Calculated properties

Formula & Symmetry & expt. & Method & B$_{0}$ [GPa] \\
\hline
γ-germanium nitride & Fd$\bar{3}$m & bulk modulus 322 GPa (laser ultrasonics) & PET-MAD, Reuss's bound at 300 K, on a structure that the potential relaxed and DFT didn't & 224 \\
magnesium aluminate spinel & - & bulk modulus 195 GPa (spinel, 298 K) & PBE+D3 & 189 \\
LaNiO2 & P4/mmm & - & DFT-HSE06 & 156 \\
sodalite-type Ca$_{4}$Al$_{6}$WO$_{16}$ & I$\bar{4}$3m & Ca4Al6WO16 (sodalite type): bulk modulus 59 GPa & BLYP & 80 \\